KF·4H2O (P21/c): theory against experiment

### Density
| source | value | notes |
|---|---|---|
| r2SCAN+rVV10 | 1.51 g/cm³ | calculated |
| experiment | 1.455 g/cm³ | 291 K |
| experiment | 1.45 g/cm³ | - |

### Formation energy
| source | value | notes |
|---|---|---|
| r2SCAN+rVV10 | -1.344 eV/atom | calculated |
| experiment | -418 kcal/mol for KF(H2O)4, or -1.295 eV/atom | formation enthalpy, 298 K |

### Volume
| source | value | notes |
|---|---|---|
| r2SCAN+rVV10 | 10.23 Å³/atom | calculated |
| experiment | 10.71 Å³/atom | diffraction |